hexagonal BeN2V [P63/mmc, No. 194] was studied in DFT (PBEsol), where its net moment equals 0.1 μB per atom. rhombohedral BaO3Ti was studied in DFT-LDA, where its bulk modulus equals 144 GPa. Measurements on it find a bulk modulus of 124 GPa (rhombohedral perovskite, 175 K, high-pressure neutron powder diffraction).